* SnSiO4 (P312), ε_biax = -3% in the (0001) plane: GGA-PBEsol atomic volume 18.6 A^3/atom
* MoMn3Te4 (P-43m): GGA-PBEsol (remark: doubtful) atomic volume 24.9 A^3/atom
* PtTaF6 (C2/m), ε_biax = -2.4% in the (100) plane: rev-vdW-DF2 atomic volume 15.1 A^3/atom
* AuZn5 (P21/m), ε_biax = -0.75% in the (010) plane: GGA-PBEsol atomic volume 14.5 A^3/atom
* ferroelectric LiTaO3 (R3c): r²SCAN atomic volume 10.5 A^3/atom [experiment: volume 10.56 Å³/atom (diffraction)]
* Ni2RhAl4 (R-3m): HSE atomic volume 13.4 A^3/atom
* Ca2Sr2SiGe (P-4m2), under 4.5 GPa: TM atomic volume 30.0 A^3/atom
* PbHfO3 (Amm2): r²SCAN atomic volume 14.2 A^3/atom [experiment: PbHfO3 (Pbam): volume 13.97 Å³/atom (diffraction)]
* TaW3Cu2 (Cmmm), uniaxial strain ε = +3% along [010]: EAM (force field) (remark: doubtful: it relaxed to a cell whose proportions differ from the given one's by over 8%) atomic volume 15.6 A^3/atom
* PbSb2O6 (P-31m), at 5 GPa: GGA-PBEsol atomic volume 13.9 A^3/atom [experiment: PbSb2O6 (P-31m) at ambient pressure: volume 14.54 Å³/atom (diffraction)]
* ZrGa3 (I4/mmm): MS2 atomic volume 16.9 A^3/atom [experiment: volume 17.21 Å³/atom (diffraction)]
* MnNi2 (C2/m): PET-OMat-S (machine-learned potential) atomic volume 10.7 A^3/atom
* PtCu5Co4 (P3m1): MACE-MPA-0 (machine-learned potential) atomic volume 12.1 A^3/atom
* Na2ZnF4 (I4/mmm): GGA-PBEsol atomic volume 13.3 A^3/atom
* Ru6HfGe4 (P-6m2): PET-OMat-S (machine-learned potential) atomic volume 15.3 A^3/atom
* TaCl3Br (C2/m): DFT-LDA atomic volume 23.2 A^3/atom